Computed values

PBE0 predicts that NaGaAsH in P3m1 has a calculated smallest direct gap of 2.857 eV.
DFT (r2SCAN) predicts that AcCuOTe in No. 129 (-1% biaxial strain in the (001) plane) has a calculated smallest direct gap of 1.537 eV.
hybrid DFT (HSE06) gives PbCd3Se2S2 in No. 5 (+4.5% shear strain between [001] and [010]) a calculated smallest direct gap of 2.684 eV.
hybrid DFT (HSE06) predicts that TeO3 in P6322 has a calculated smallest direct gap of 2.085 eV.
HSE12s gives B20 RuGe in No. 198 (+1% uniaxial strain along [111]) a calculated smallest direct gap of 0.716 eV, an energy relative to the unstrained cell of 1.485 meV/atom and a uniaxial stress, positive in tension of 3.530 GPa. As measured, unstrained RuGe (B20 cubic, P213) has a band gap of 0.15 eV (ceramic, electrical resistivity).
hybrid DFT (HSE06) gives BaO3 in No. 41 (at 10 GPa) a calculated smallest direct gap of 5.096 eV.
HISS gives MgBiO3 in R-3 (+2% biaxial strain in the (10-10) plane) a calculated smallest direct gap of 2.925 eV, an energy relative to the unstrained cell of 9.058 meV/atom and a mean in-plane stress, positive in tension of 5.438 GPa.
HSE12+SOC gives LaHfNbO6 in P-31c a calculated smallest direct gap of 5.873 eV.
r²SCAN0 gives RbKNaAs in No. 186 (on the lattice of RbKNaSb) a calculated smallest direct gap of 1.196 eV.
PBEsol+D3(BJ)-ATM gives CsTaF6 (caesium hexafluorotantalate) in No. 225 a calculated smallest direct gap of 6.679 eV.
rMS-RPBEl predicts that Ba4Te3O in No. 221 has a calculated smallest direct gap of 1.111 eV.
PBEsol0 gives Mg2ZnO3 in No. 139 a calculated smallest direct gap of 6.046 eV.
hybrid DFT (HSE06) gives Ag2Al2SSe3 in No. 5 a calculated smallest direct gap of 2.512 eV.
TASK gives Mg2Cd3S2Te3 in No. 44 a calculated smallest direct gap of 2.285 eV.
PBEsol+U predicts that Cd2GeSiN4 in No. 82 has a calculated smallest direct gap of 1.660 eV.
hybrid DFT (HSE06) gives 2H-MoTe2 in P63/mmc (+1% uniaxial strain along [11-20], other dimensions held) a calculated smallest direct gap of 1.368 eV. Experiment gives unstrained MoTe2 (P63/mmc) a smallest direct gap of 1.03 eV (room-temperature photoluminescence).